First-principles data

* orthorhombic TiTaNi₂Al₄ (Pmm2), uniaxial strain ε = -3% along [001]: HSE03+SOC average volume per atom 14.2 Å³ per atom
* rhombohedral carbon dioxide (CO₂) (R3̄m), under 6 GPa: DFT-LDA average volume per atom 10.0 Å³ per atom [lab value: CO2 (Pa-3) at ambient pressure: volume = 14.82 Å³/atom (150 K, diffraction)]
* rhombohedral As₂S₂Se (R3̄m): r2SCAN+rVV10+SOC average volume per atom 21.3 Å³ per atom
* Ta2CrCo (Fm-3m): MACE-MPA-0 (machine-learned potential) average volume per atom 14.6 Å³ per atom
* tetragonal ZrZnAg (P4/nmm): SCAN+rVV10 average volume per atom 17.8 Å³ per atom
* trigonal BaRu₂O₆ (P3̄1m): HSE06 hybrid DFT average volume per atom 14.6 Å³ per atom
* LiPtAl2 (Fm-3m): r2SCAN+rVV10 average volume per atom 13.7 Å³ per atom [lab value: volume = 13.44 Å³/atom (diffraction)]
* tetragonal VPd₂Pt (P4/mmm): HSE06 hybrid DFT average volume per atom 14.7 Å³ per atom